- orthorhombic tridymite (SiO2) (C2221): HSE06+D3(BJ) computed minimum direct energy gap 7.431 eV [measured: SiO2 (P42/mnm): optical gap 8.75 eV (single crystal, 290 K, optical absorption threshold)]
- orthorhombic PdNiSi2 (Pmm2): PET-OMat-S (machine-learned potential) (remark: doubtful) heat of formation -0.45 eV atom⁻¹
- tetragonal Mn2GaAlSn2 (P4mm), magnetic moments reversed on every other (001) plane: DFT (PBE) density of states N(E) averaged over approximately E_F ± 0.4 eV 0.606 states/eV per atom, largest local magnetic moment (spin contribution) 2.613 Bohr magnetons, total energy relative to the ferromagnetically initialized calculation 14.83 meV per Mn atom
- Sn2SeTe, sheet, +2% biaxial strain in its plane: DFT (PBEsol) (remark: doubtful: the k-points may have missed a band edge, or a crossing of bands) IP 4.31 eV
- trigonal Al2PSb (P3m1): DFT (PBEsol) (remark: doubtful: it includes the strain energy of another functional's geometry) heat of formation -0.26 eV atom⁻¹
- tetragonal Cd2HgSSe2 (I-4m2): revPBE+D3(BJ) V/N 27.5 Å³/atom
- triclinic HfZr3O8 (P1): r2SCAN meta-GGA (remark: doubtful: it includes the strain energy of another functional's geometry) heat of formation -3.77 eV atom⁻¹
- orthorhombic TiNiSi4 (Amm2): SevenNet-l3i5 (machine-learned potential) (remark: without LO-TO splitting) ω_max(Γ) 451 cm⁻¹
- monoclinic HfVO4 (P21/c): DFT (PBEsol) lattice parameter along the a axis 5.521 Å, length of lattice vector b 4.692 Å, c 5.542 Å, mass density 7.399 g/cc, mean nearest-neighbor separation 1.937 Å, conventional unit-cell parameter β 113.4 °
- orthorhombic VTaSi2 (Pmmm): SCAN density of states N(E) averaged over approximately E_F ± 0.2 eV 0.551 states/eV per atom, average Fermi velocity 5.611 10⁵ m/s
- trigonal InAlP2 (P3m1), +1% equibiaxial strain in (11-20): GW (G₀W₀@PBE) computed bandgap energy 1.99 eV [measured: Al0.5In0.5P (alloy, F-43m): smallest direct gap 2.69 eV (film, 5 K)]
- trigonal Cd6S5Se (P3m1): DFT-LDA (remark: doubtful: it includes the strain energy of another functional's geometry) heat of formation -0.64 eV atom⁻¹
- Cd3MgZn2O6 (P31m): DFT (PBEsol) elastic stiffness constant C33 195.6 GPa, elastic stiffness constant C44 20.56 GPa, ν_H 0.394, longitudinal sound velocity v_l (polycrystalline) 5.015 km/s, isotropic aggregate V_S 2.095 km/s, elastic-constant Debye temperature T_D 293.8 K
- orthorhombic ZrVSi2 (Cmmm): PET-OMat-S (machine-learned potential) (remark: without LO-TO splitting) ω_max(Γ) 371 cm⁻¹
- Al3GaN4 (Pm-3m), at 16 GPa: DFT (PBEsol) (remark: without LO-TO splitting) ω_max(Γ) 731 cm⁻¹
- orthorhombic GeSiP2Cl2 (Pmm2): r2SCAN+D3(BJ) density of states N(E) averaged over approximately E_F ± 0.2 eV 0.309 states/eV per atom
- 1H-CaAlSi, +0.5% equibiaxial strain in (0001): r2SCAN meta-GGA (remark: without LO-TO splitting) ω_max(Γ) 447 cm⁻¹
- monoclinic Hg4Cr2As3I3 (Pm), magnetic moments reversed on every other (010) plane: DFT (PBEsol) mass density 7.185 g/cc, mean nearest-neighbor separation 2.578 Å
- monoclinic YLaAl2O6 (P21/c), constrained to the YLuAl2O6 lattice: LAK hole effective mass m_h* harmonically averaged over directions 1.548 m₀
- trigonal Ba3Si6N4O9 (P3), +3% equibiaxial strain in (0001): DFT (PBEsol) lattice strain perpendicular to the (0001) planes -2.238 %
- tetragonal Hf4CrN5 (I4/m): DFT (PBEsol) magnetic moment per atom 0.19 μB/atom
- tetragonal PbGeSe2 (P4/mmm): DFT (PBE) mass density 6.826 g/cc, mean nearest-neighbor separation 2.985 Å, lattice parameter along the a axis 4.223 Å, c 5.970 Å, average distance from the Ge site to its 6 nearest neighbors 2.986 Å
- LiNbO3-type LiTaO3, ε_[11-20] = +1.5%, uniaxial: r2SCAN meta-GGA softest optical mode frequency at q = 0 (negative if unstable) 141.4 cm⁻¹
- Ba2YNbO6 (Fm-3m): PET-OMAD-S (machine-learned potential) arithmetic mean of the Voigt and Reuss shear moduli 77.30 GPa, Young's modulus E in the Hill approximation 195.8 GPa, elastic stiffness constant C11 282.3 GPa, elastic stiffness constant C12 68.19 GPa, elastic stiffness constant C44 62.03 GPa, ν_H 0.266 [measured: Young's modulus 217 GPa (nanoindentation)]